| crystal | symmetry | theory | atomic volume [Å³/atom] | experiment |
|---|---|---|---|---|
| RePt9 | P-6m2 | DFT-PBEsol | 15.1 | - |
| ZnGeN₂ | R3m, no. 160 | DFT-PBE | 12.0 | ZnGeN2 (Pna21): volume = 11.40 Å³/atom (diffraction) |